Calculated properties

At the r2SCAN level, h-BN-type MgO shows a volume per atom of 11.0 Å³ per atom. Experiment gives MgO (Fm-3m) a volume of 9.34 Å³/atom (300 K, diffraction).